[PET-OMat-S (machine-learned potential)] VRhPtPd [P4mm, No. 99]: bulk modulus = 201 GPa
[DFT (r2SCAN)] Ca4TeSF4 [Cmmm]: volume = 18.2 Å³ per atom
[DFT (LDA)] SrCo2O3 [Cmmm, No. 65] (remark: doubtful): largest spin moment on one atom = 1.399 μB
[rMGGAC] Ga2B2N3Sb [P3m1, No. 156], at the lattice parameters of Ga2B2N3As: density of states within about 0.2 eV of the Fermi level = 0.167 states/eV per atom
[hybrid DFT (HSE06)] Cu4AlGa2BS8 [C2, No. 5]: lattice constant a = 7.447 Å, lattice constant b = 10.13 Å, lattice constant c = 7.465 Å, density = 4.055 g/cm³, mean distance to the nearest neighbour = 2.170 Å, β of the conventional cell = 90.15 °
[optB88-vdW] C2H6Zn [P21/c, No. 14]: calculated smallest direct gap = 4.418 eV
[DFT (r2SCAN)] BaBiO3 [Pm-3m, No. 221]: volume = 16.7 Å³ per atom [observed: BaBiO3 (C2/m): volume 16.35 Å³/atom (diffraction)]
[r2SCAN+D3(BJ)] C32H30O8S2 [P-1, No. 2], P = 1 GPa (remark: doubtful: the k-points may have missed a band edge, or a crossing of bands): mean electron mass = 3.96 electron masses
[SOGGA11] Mg4Pd6SnPb [C2/m] (remark: doubtful: it includes the strain energy of another functional's geometry): energy of formation = -0.65 eV per atom
[MS2] AuPd3 [Cmmm, No. 65]: density of states within about 0.2 eV of the Fermi level = 1.445 states/eV per atom, mean Fermi velocity = 2.769 10⁵ m/s
[hybrid DFT (HSE06)] CdSiAs2 [Amm2, No. 38] (remark: doubtful: it includes the strain energy of another functional's geometry): energy relative to the I-42d order = 163.0 meV/atom
[hybrid DFT (HSE06)] AgHS [Pmc21, No. 26]: calculated smallest direct gap = 2.397 eV, hole mass (harmonic mean over directions) = 0.658 m_e
[PET-MAD-S 1.6 (machine-learned potential)] Ca4P2BrI [R-3m, No. 166]: shear modulus (Hill average) = 22.18 GPa, Young's modulus (Hill average) = 55.27 GPa, elastic constant C11 = 70.28 GPa, elastic constant C12 = 21.80 GPa, elastic constant C13 = 21.45 GPa, elastic constant C33 = 58.07 GPa
[SCAN] Au [Im-3m]: density of states within about 0.2 eV of the Fermi level = 0.272 states/eV per atom, mean Fermi velocity = 14.55 10⁵ m/s
[DFT-PBEsol] CaGaAsO [P63mc, No. 186]: volume = 18.6 Å³ per atom
[HSE06+D3(BJ)] C10H10Br4N2Zn [P21/c, No. 14]: energy of formation = -0.28 eV per atom